Simulation summary

With r²SCAN, we obtain for Y₄TeSe₂ [R3̄m] a formation energy of -1.60 eV atom⁻¹. With PBEsol, we obtain for MgNi₂Cu₃ [R3̄m] a formation energy of -0.02 eV atom⁻¹. With MS-B86bl, we obtain for ZrGa₂Al [I4̄m2] (remark: doubtful: it includes the strain energy of another functional's geometry) a formation energy of -0.55 eV atom⁻¹. With r²SCAN, we obtain for Sc₄RuZnGa₂ [R3̄m] a formation energy of -0.64 eV atom⁻¹. With r²SCAN, we obtain for Ca₃Ga₂Ge₂ [Immm] a formation energy of -0.71 eV atom⁻¹. With r2SCAN+rVV10, we obtain for MoZnInF6 [P312] (remark: doubtful: it includes the strain energy of another functional's geometry) a formation energy of -2.37 eV atom⁻¹. Calculations on YInO3 [P63cm] with r2SCAN+D3(BJ)-ATM yield a formation energy of -2.90 eV atom⁻¹. With r²SCAN, we obtain for CaPb4Te2Se3 [Cm] a formation energy of -0.89 eV atom⁻¹. With PET-MAD-S 1.6 (machine-learned potential), we obtain for TiV₂Mo [F4̄3m] a formation energy of -0.05 eV atom⁻¹. As measured, BaTiO3 (P4mm) has a formation enthalpy of -1660 kJ/mol (298 K, Barin's thermochemical tables). Calculations on BaTiO₃ [C222₁] with LDA (remark: doubtful: it includes the strain energy of another functional's geometry) yield a formation energy of -3.54 eV atom⁻¹. Calculations on FeRhNi₂ [I4/mmm] with LDA (remark: doubtful: it includes the strain energy of another functional's geometry) yield a formation energy of 0.02 eV atom⁻¹. Calculations on Ti₂IrGe₂ [P4/mnc] with r²SCAN yield a formation energy of -0.68 eV atom⁻¹. Calculations on YAgTe₂ [P4̄2₁m] with BEEF-vdW yield a formation energy of -0.93 eV atom⁻¹. Calculations on Ni2SeS3 [P-3m1] with MS1 (remark: doubtful: it includes the strain energy of another functional's geometry) yield a formation energy of -0.24 eV atom⁻¹. Calculations on Sc₅Pt₄Ga [P4/mmm] with PET-MAD-S 1.6 (machine-learned potential) yield a formation energy of -1.18 eV atom⁻¹. With r²SCAN, we obtain for In₄Ga₄As₅Sb₃ [Amm2] a formation energy of -0.31 eV atom⁻¹.